First-principles data

compound & space group & case & theory & remark & result & measured \\
\hline
MgPbZnSe$_3$ & P6$_3$mc & 6 GPa & hybrid DFT (HSE06) & - & unit cell dimension a 3.999 Å; c-axis lattice parameter 22.30 Å; crystal density 5.741 g/cm³; average nearest-neighbor distance 2.497 Å; Pb-site bond length averaged over the 4 nearest neighbours 2.856 Å & - \\
In$_3$Ga$_4$Sb$_3$As$_4$ & R3m & 1.5 GPa & DFT (r2SCAN) & - & unit cell dimension a 4.247 Å; c-axis lattice parameter 73.11 Å; crystal density 5.620 g/cm³; average nearest-neighbor distance 2.548 Å; minimum first-shell distance around In 2.608 Å; longest In–neighbour distance in the first coordination sphere 2.816 Å & - \\
CoSi$_2$ & Pnnm & - & DFT (r2SCAN) & - & unit cell dimension a 5.394 Å; cell parameter along the b axis 5.602 Å; c-axis lattice parameter 2.605 Å; crystal density 4.857 g/cm³; average nearest-neighbor distance 2.273 Å & CoSi2 (cubic, Fm-3m): density = 4.95 g/cm³ \\
MgNi$_4$Ga$_3$ & R-3m & - & DFT (r2SCAN) & - & unit cell dimension a 4.105 Å; c-axis lattice parameter 20.13 Å; crystal density 7.940 g/cm³; average nearest-neighbor distance 2.450 Å & - \\
CaPt$_6$B$_2$ & P6/mmm & 1.5 GPa & DFT (r2SCAN) & - & unit cell dimension a 5.544 Å; c-axis lattice parameter 5.475 Å; crystal density 14.04 g/cm³; average nearest-neighbor distance 2.233 Å; minimum first-shell distance around Pt 2.128 Å; longest Pt–neighbour distance in the first coordination sphere 2.128 Å & - \\
Ag2ZnSiO4 & Pc & -1.6% biaxial strain in the (001) plane & DFT (r2SCAN) & - & unit cell dimension a 5.388 Å; cell parameter along the b axis 5.370 Å; c-axis lattice parameter 8.850 Å; crystal density 6.030 g/cm³; average nearest-neighbor distance 1.848 Å; minimum first-shell distance around Si 1.633 Å & Ag2ZnSiO4 (Pc): a = 5.42 Å (powder X-ray diffraction, on the paper's own axes) \\
Fr4CdP2 & R-3m & - & DFT (r2SCAN) & - & unit cell dimension a 6.362 Å; c-axis lattice parameter 28.68 Å; crystal density 5.285 g/cm³; average nearest-neighbor distance 3.140 Å & - \\
MoTe$_2$ & C2/m & - & r²SCAN+rVV10 & - & unit cell dimension a 14.67 Å; cell parameter along the b axis 3.480 Å; c-axis lattice parameter 6.322 Å; crystal density 7.411 g/cm³; average nearest-neighbor distance 2.734 Å; conventional unit-cell parameter β 102.8 deg & MoTe2 (P63/mmc): density = 7.7 g/cm³ \\
Pb2Sn2MgS5 & R3m & - & DFT (r2SCAN) & - & unit cell dimension a 4.061 Å; c-axis lattice parameter 50.48 Å; crystal density 5.779 g/cm³; average nearest-neighbor distance 2.848 Å & - \\
NbW$_6$Al & P4/mmm & under biaxial strain of +2.4% in the (001) plane & DFT (r2SCAN) & - & unit cell dimension a 4.594 Å; c-axis lattice parameter 6.214 Å; crystal density 15.48 g/cm³; average nearest-neighbor distance 2.771 Å; minimum first-shell distance around Nb 2.768 Å; longest Nb–neighbour distance in the first coordination sphere 2.768 Å & - \\
C$_2$H$_4$N$_2$S$_2$ & P2$_1$/c & - & HSE06+D3 & - & unit cell dimension a 3.986 Å; cell parameter along the b axis 7.835 Å; c-axis lattice parameter 8.403 Å; crystal density 1.596 g/cm³; average nearest-neighbor distance 1.175 Å; conventional unit-cell parameter β 107.6 deg & - \\
Nd$_2$MnReSn$_2$ & P-4m2 & 4.5 GPa & DFT (PBEsol) & doubtful & unit cell dimension a 4.341 Å; c-axis lattice parameter 7.023 Å; crystal density 9.621 g/cm³; average nearest-neighbor distance 2.817 Å; minimum first-shell distance around Mn 2.690 Å; longest Mn–neighbour distance in the first coordination sphere 2.690 Å & - \\